DFT results

PBEsol predicts that orthorhombic Rb<sub>2</sub>Na<sub>2</sub>Mg<sub>3</sub>ZnAs<sub>4</sub> [Fmm2] has a polycrystalline longitudinal sound velocity of 3.505 km/s, a v<sub>t</sub> (polycrystal) of 2.053 km/s and a Debye temperature from elastic constants of 229.4 K. r2SCAN+D3(BJ) gives Zr2PtS4Se2 [C2/m] a calculated band gap of 0.76 eV. PBEsol predicts that trigonal AgHg<sub>2</sub>Cu<sub>3</sub> [P-3m1] has an average DOS within approximately ±0.2 eV of the Fermi level of 0.286 states/eV per atom, a Hill shear modulus of 26.95 GPa, a Hill Young's modulus E<sub>H</sub> of 75.51 GPa, an elastic tensor component C<sub>11</sub> of 189.8 GPa, an elastic tensor component C<sub>12</sub> of 96.91 GPa and an elastic tensor component C<sub>13</sub> of 90.12 GPa. MACE-MPA-0 (machine-learned potential) gives orthorhombic InGaAlAs<sub>3</sub> [C222<sub>1</sub>] a lowest optical phonon frequency at Γ (imaginary shown as negative) of 59.46 1/cm. PBEsol predicts that tetragonal Sc<sub>2</sub>InAlN<sub>4</sub> [P4mm] (+0.75% biaxial strain parallel to (001)) has an elastic strain energy of 1.297 meV atom⁻¹ and an average of the two in-plane principal stresses (tension taken as positive) of 2.687 GPa. optPBE-vdW predicts that tetragonal Ca<sub>2</sub>MgNBi [P4/mmm] (keeping the Ca<sub>2</sub>MgNSb lattice) (remark: without LO-TO splitting) has a highest optical phonon frequency at Γ of 439 1/cm. In the lab, unstrained Sc2Si2O7 (C2/m) shows a volume of 11.47 Å³/atom (diffraction). SevenNet-l3i5 (machine-learned potential) gives thortveitite (Sc<sub>2</sub>Si<sub>2</sub>O<sub>7</sub>) (-1.2% biaxial strain parallel to (001)) a volume per atom of 11.7 A^3/atom. HSE06 gives BeZnGe2As4 [I-4] (+6.75% shear strain between [100] and [001]) a calculated E<sub>g</sub>^dir of 1.177 eV, an elastic strain energy of 19.06 meV atom⁻¹ and a τ of 4.269 GPa. r2SCAN+D3(BJ) gives monoclinic ZnThBr<sub>6</sub> [C2/m] a D<sub>calc</sub> of 5.062 g cm⁻³, a nearest-neighbor distance averaged over all atoms of 2.651 Å, a lattice parameter along the a axis of 6.780 Å, a b of 11.73 Å, a c of 6.766 Å and a conventional unit cell angle β of 108.7 deg. r2SCAN predicts that rhombohedral Mg<sub>2</sub>Zn<sub>3</sub>S<sub>2</sub>Se<sub>3</sub> [R3m] has a lowest optical phonon frequency at Γ (imaginary shown as negative) of 34.59 1/cm. Measurements on SnSSe (alloy, P-3m1) find a band gap of 1.59 eV (nanostructure, diffuse reflectance). mBJ predicts that tetragonal SnSSe [I4<sub>1</sub>md] has a calculated band gap of 1.37 eV. r2SCAN gives hexagonal Ti<sub>2</sub>Se [P6<sub>3</sub>/mmc] (keeping the Ti<sub>2</sub>Te lattice) (remark: without LO-TO splitting) a highest optical phonon frequency at Γ of 262 1/cm. HSE06 predicts that rhombohedral CaLa<sub>2</sub>Ir [R3m] (P = 2 GPa) has a calculated band gap of 0.00 eV. PBEsol gives cubic NiAu<sub>2</sub>Zn [Fm-3m] an average DOS within approximately ±0.2 eV of the Fermi level of 0.459 states/eV per atom, an average v<sub>F</sub> of 7.623 10⁵ m/s, a Drude ħω_p (rms average over x, y and z) of 7.266 eV and an orientation-averaged ρλ product of 7.584 10⁻¹⁶ Ω m². GW (G0W0 from HSE06) predicts that SrScAgTe3 [Cmcm] has a calculated band gap of 1.52 eV. MS1 gives PrMn2SiGe [Cmcm] (remark: doubtful) an average DOS within approximately ±0.4 eV of the Fermi level of 0.757 states/eV per atom, a spin polarisation in the vicinity of the Fermi level of 0.82 % and a maximum spin magnetic moment on a single atom of 2.132 Bohr magnetons.